NiCoTe2 (Ibam, orthorhombic)
functional: r²SCAN+rVV10
logarithmic volume derivative of the magnetic moment: 1.03
inverse volume compressibility: 33.2 GPa

hcp Sm (P63/mmc)
functional: r²SCAN
remark: 4f moments left out
logarithmic volume derivative of the magnetic moment: 1.46
inverse volume compressibility: 34.8 GPa
measured: Sm (R-3m): bulk modulus 37.8 GPa (CRC handbook value)

Co5Rh (Amm2, orthorhombic)
functional: r²SCAN
logarithmic volume derivative of the magnetic moment: 0.61
inverse volume compressibility: 222 GPa

Y2CoIrZn (Imm2, orthorhombic)
functional: r²SCAN
logarithmic volume derivative of the magnetic moment: 2.31
inverse volume compressibility: 103 GPa

MnGaB (Cmmm, orthorhombic)
functional: r²SCAN
logarithmic volume derivative of the magnetic moment: 1.42
inverse volume compressibility: 120 GPa

FeIr2 (Cmcm, orthorhombic)
functional: r²SCAN
logarithmic volume derivative of the magnetic moment: 1.01
inverse volume compressibility: 280 GPa

Ca2Fe2Si2N (C2/m, monoclinic)
functional: r²SCAN
logarithmic volume derivative of the magnetic moment: 1.54
inverse volume compressibility: 86.2 GPa

YMnNi4 (F-43m, cubic)
functional: r²SCAN
logarithmic volume derivative of the magnetic moment: 0.36
inverse volume compressibility: 147 GPa

YScMgCo (P4mm, tetragonal)
functional: r²SCAN
logarithmic volume derivative of the magnetic moment: 0.89
inverse volume compressibility: 56.6 GPa

Co2IrAl3 (P4/mmm, tetragonal)
functional: r²SCAN
logarithmic volume derivative of the magnetic moment: 2.91
inverse volume compressibility: 203 GPa

Y5Ir4Pd (P4/mmm)
functional: r²SCAN
logarithmic volume derivative of the magnetic moment: 13.3
inverse volume compressibility: 125 GPa

CoRuSi (Pnma, orthorhombic)
functional: r²SCAN
logarithmic volume derivative of the magnetic moment: 1.73
inverse volume compressibility: 229 GPa